## trigonal SnCdMgO3 (space group P3m1)
DFT-PBEsol results
atomic volume: 15 Å³/atom

## cubic In3AlP4 (space group P-43m)
DFT-PBEsol results
harmonic average of the effective mass of holes over crystal directions: 0.207 m0

## Mg3Zn5O8 (space group Amm2)
MACE-MPA-0 (machine-learned potential) results
atomic volume: 13 Å³/atom

## orthorhombic AlGaNi8Y2 (space group Cmmm), +1% biaxial strain in the (010) plane
DFT-PBE results
mean density of states in a window of roughly ±0.4 eV centred on E_F: 0.670 states/eV per atom

## WTe2, 2D sheet
PBE0@PBE results
theoretical energy band gap: 2.3 eV

## hexagonal ZnMgGeSb2 (space group P-6m2), at 0.5 GPa
DFT-r2SCAN results
dilatation ΔV/V: -1.196 %

## wurtzite MgTe, +1.5% biaxial strain in the (0001) plane
DFT-PBE results
harmonic average of the effective mass of holes over crystal directions: 0.398 m0
E(ε) − E(0): 2.744 meV/atom
average in-plane normal stress (+ tensile, − compressive): 0.861 GPa

## monoclinic Mg3SeTe2 (space group C2/m)
DFT (LDA) results
theoretical smallest valence-to-conduction band gap at the same k-point: 0.295 eV

## hexagonal Al3Zr4C6 (space group P6_3/mmc), -1% uniaxial strain along [11-20]
DFT-r2SCAN results
unit-cell edge length a: 3.345 angstrom
lattice constant c: 33.10 angstrom
theoretical density: 5.395 g/cm³
nearest-neighbor distance averaged over all atoms: 2.162 angstrom
minimum distance from Al to its nearest neighbors: 1.925 angstrom
maximum distance from Al to its first-shell neighbors: 2.053 angstrom

## hexagonal ReMoS4 (space group P-6m2), at 6 GPa
DFT-PBEsol results
mean density of states in a window of roughly ±0.2 eV centred on E_F: 0.537 states/eV per atom

## RbGaCuN2 (space group P-4m2), +3% uniaxial strain along [001]
DFT (LDA) results
unit-cell edge length a: 3.627 angstrom
lattice constant c: 6.349 angstrom
theoretical density: 4.906 g/cm³
nearest-neighbor distance averaged over all atoms: 2.189 angstrom
minimum distance from Ga to its nearest neighbors: 1.996 angstrom
maximum distance from Ga to its first-shell neighbors: 1.996 angstrom

## TiOCl, 2D sheet
DFT (LDA) results
nearest-neighbor distance averaged over all atoms: 2.109 angstrom
geometric thickness (center to center of the outermost atoms): 4.891 angstrom
unit-cell edge length a: 3.172 angstrom
unit-cell parameter b: 3.948 angstrom
average distance from the Ti site to its 4 nearest neighbors: 2.007 angstrom

## BaEu3O4 (space group Pm-3m)
DFT-PBE results
heat of formation: -2.6 eV/atom

## MgZnO2 (space group I41/amd), +0.5% uniaxial strain along [100]
RPBE results
theoretical smallest valence-to-conduction band gap at the same k-point: 3.264 eV
measured: MgZnO2 (alloy, P63mc): band gap 4.5 eV (film)

## wurtzite CdS (space group P6_3mc), +1.5% biaxial strain in the (0001) plane, other dimensions held
Stillinger-Weber (force field) results
E(ε) − E(0): 5.215 meV/atom
average in-plane normal stress (+ tensile, − compressive): 2.183 GPa

## Sb2Se3, sheet
HSE06@PBE results
theoretical smallest valence-to-conduction band gap at the same k-point: 1.350 eV

## hexagonal SnGe (space group P6_3/mmc)
DFT-PBEsol results
remark: doubtful: it relaxed to a cell whose proportions differ from the given one's by over 8%
mean density of states in a window of roughly ±0.2 eV centred on E_F: 0.520 states/eV per atom
mean magnitude of the group velocity on the Fermi surface: 9.878 10⁵ m/s
energy difference ΔE with respect to the F222 phase: 40.64 meV/atom

## orthorhombic Mo2Se3Te (space group Imm2)
rev-vdW-DF2 results
theoretical smallest valence-to-conduction band gap at the same k-point: 0.935 eV
measured: Mo2Se3Te (alloy, P63/mmc): optical gap 1.42 eV (1 layer, photoluminescence peak)

## orthorhombic Zr3SiO8 (space group Pmmm)
DFT-PBEsol results
atomic volume: 10 Å³/atom

## TiSiC2 (space group P63mc)
LAK results
electron effective mass m*: 0.73 m0

## monoclinic Mo2W3Si10 (space group C2/m), +1% uniaxial strain along [001]
DFT-PBEsol results
maximum distance from Si to its first-shell neighbors: 2.640 angstrom
average lateral strain: -0.181 %

## rhombohedral Ge9Si (space group R3m), +3% biaxial strain in the (10-10) plane
GFN1-xTB (tight binding) results
E(ε) − E(0): 16.29 meV/atom
average in-plane normal stress (+ tensile, − compressive): 3.410 GPa

## hieratite (K2SiF6), +3% biaxial strain in the (001) plane, other dimensions held
DFT-r2SCAN results
static ε_r: 6

## trigonal Mo3WZr2N6 (space group P3m1), +2% biaxial strain in the (11-20) plane, other dimensions held
DFT-PBEsol results
theoretical energy band gap: 0.0 eV

## YIn4N5 (space group I4/m), +0.75% biaxial strain in the (001) plane
DFT-PBEsol results
atomic volume: 13 Å³/atom

## hexagonal ZnHgS2 (space group P6_3mc), on the lattice of HgZnSe2
DFT-PBEsol results
elastic stiffness constant C44: 20.55 GPa
polycrystalline Poisson's ratio ν (Hill average): 0.227
polycrystalline P-wave velocity: 3.376 km s⁻¹
v_t (polycrystal): 2.006 km s⁻¹
Debye temperature from elastic wave velocities: 224.5 K

## orthorhombic Ni2Pt3Co3 (space group Pmm2)
DFT-PBEsol results
mean density of states in a window of roughly ±0.2 eV centred on E_F: 1.185 states/eV per atom
spin polarization near E_F: -61.75 %
maximum local spin moment: 1.786 μ_B

## hexagonal AlGaIn2O6 (space group P-6m2), +1% biaxial strain in the (0001) plane
MACE-MPA-0 (machine-learned potential) results
atomic volume: 12 Å³/atom

## monoclinic PdPtGe2 (space group P2_1)
DFT-PBEsol results
mean density of states in a window of roughly ±0.2 eV centred on E_F: 0.295 states/eV per atom

## rhombohedral Pb2Cs2Br3Cl3 (space group R-3m), +1% biaxial strain in the (0001) plane
HSE06@PBE results
theoretical energy band gap: 2.2 eV
measured: unstrained CsPbBr1.5Cl1.5 (alloy, Pnma): band gap 2.72 eV

## orthorhombic AlGa2As3 (space group Imm2), -2% biaxial strain in the (001) plane
revPBE results
theoretical smallest valence-to-conduction band gap at the same k-point: 1.158 eV

## GeP, sheet, -0.5% biaxial strain in its plane
DFT (LDA) results
electron effective mass m*: 0.25 m0